Computed values

compound, symmetry, case, theory, remark, result, expt.
Pb4SnSe2Te3, I4mm, -, DFT-r2SCAN, -, formation energy -0.51 eV per atom, -
MgHg6Te7, "R3m, rhombohedral", -, DFT-PBEsol, -, formation energy -0.24 eV per atom, -
UPt4B, "P6/mmm, hexagonal", "+1.5% biaxial strain in the (11-20) plane, other dimensions held", DFT-r2SCAN, "doubtful: the cells may be in different spin or electronic states, so their differences needn't come from the stated change", density of states within about 0.4 eV of the Fermi level 0.634 states/eV per atom; spin polarisation near the Fermi level 52.42 %; largest spin moment on one atom 2.554 μB; energy relative to the unstrained cell -6.865 meV/atom, -
MgZn2SSe2, "Cmc21, orthorhombic", -, DFT-PBEsol, -, volume 22.5 Å³ per atom, -
SnV2S5Te, "P3m1, trigonal", -, r2SCAN+D3(BJ), -, lattice constant a 3.404 Å; lattice constant c 18.20 Å; density 4.622 g/cm³; mean distance to the nearest neighbour 2.482 Å; shortest distance from V to its first shell of neighbours 2.350 Å; longest distance from V to its first shell of neighbours 2.428 Å, -
BaRh3Zn2, P6/mmm, -3.6% biaxial strain in the (0001) plane, vdW-DF-C09, -, "energy relative to the unstrained cell 34.83 meV/atom; mean in-plane stress, positive in tension -9.438 GPa", -
MoMnAs, "P4/nmm, tetragonal", +3% uniaxial strain along [100], EV93, -, net magnetic moment 0.00 μB per atom, -
CsNaOsO4, "I-4, tetragonal", -1% uniaxial strain along [001], DFT-PBEsol, -, "energy relative to the unstrained cell 0.176 meV/atom; uniaxial stress, positive in tension -0.168 GPa", -
Cu2Ga3Sn, "Cmmm, orthorhombic", -, PET-OMAD-S (machine-learned potential), without LO-TO splitting, highest zone-center phonon frequency 170 cm⁻¹, -
tetragonal TlInTe2, I4/mcm, -2% biaxial strain in the (100) plane, DFT-r2SCAN, -, volume 33.4 Å³ per atom, unstrained TlInTe2 (I4/mcm): volume = 32.28 Å³/atom (diffraction)
In4N2AsSb, P-4m2, -, DFT-PBEsol, -, calculated band gap 0.00 eV, -
Mg3Cu2Zn2P4, "P-3m1, trigonal", -, DFT-r2SCAN, -, lattice constant a 3.910 Å; lattice constant c 13.48 Å; density 4.231 g/cm³; mean distance to the nearest neighbour 2.452 Å, -
Al2S3, "I41md, tetragonal", -, DFT-HSE06, -, calculated smallest direct gap 4.263 eV; shear modulus (Hill average) 21.36 GPa; Young's modulus (Hill average) 52.84 GPa; elastic constant C11 84.35 GPa; elastic constant C12 11.67 GPa; elastic constant C13 13.52 GPa, "Al2S3 (α, P61): band gap = 4.1 eV (300 K)"
Ge2BiIn3Te8, "Pm, monoclinic", -, rev-vdW-DF2, -, formation energy -0.20 eV per atom, -
Ru2AgCu4, "R3m, rhombohedral", -, OFR2, -, density of states within about 0.2 eV of the Fermi level 0.854 states/eV per atom, -
Ag2ZnO4, "Fd-3m, cubic", on the lattice of Cu2ZnO4, AM05+U+SOC, "doubtful: a missing or small moment may come from starting with too little spin, or none", calculated band gap 0.00 eV, -